Calculated properties

Pollmann-Büttner model on r²SCAN+rVV10, with the ions' screening gives In2 P2 Sr1 in P6_3/mmc a direct excitonic binding energy corrected for screening by lattice polarization of 0.0041 eV and an exciton radius for the direct transition with phonon screening of 109.6 Å.
HSE06 hybrid DFT gives Ba2 Nb1 O6 Tl1 in C2/m a calculated energy gap of 3.53 eV.
r2SCAN meta-GGA predicts that B1 Mg2 in R-3m has a mean atomic volume of 15.7 Å3/atom.
Boltzmann equation in PET-MAD, on a structure that the potential relaxed and DFT didn't predicts that Al11 N1 O15 in P1 (temperature: 300) has a mean lattice thermal conductivity κ_L at 300 K (BTE, machine learning potential) of 24.78 W/(m·K), a lattice thermal conductivity along the most conductive direction at 300 K from the Boltzmann transport equation with a machine-learned potential of 26.64 W/(m·K), a smallest eigenvalue of κ_lat (ML potential, phonon BTE, T = 300 K) of 21.44 W/(m·K), a κ_L anisotropy (max/min) at 300 K from the phonon BTE with an ML potential of 1.24, a κ_L,avg (300 K, isotopically pure, BTE, MLIP) of 24.79 W/(m·K) and an average fractional linewidth Γ/ω at T = 300 K from the phonon BTE with an ML potential of 0.78 %.
r²SCAN+rVV10 with independent particles and HSE06's gap, where absorption reaches 1 per μm gives Al1 In1 Mn1 S4 in R3m (remark: by direct transitions alone, 0.77 eV above the indirect gap) an E(α = 1 μm⁻¹) of 2.56 eV.
r²SCAN0 predicts that Hf2 Lu2 O7 in C2/m has a low-frequency dielectric constant of 9.1.
r²SCAN+rVV10 predicts that C4 N6 in Cmce has a mean atomic volume of 13.3 Å3/atom. In experiments on C4 N6 (Cmce), the volume is 14.21 Å³/atom (150 K, diffraction).
HSE06 hybrid DFT gives BeAl2S4 in I-42m a mean atomic volume of 19.2 Å3/atom.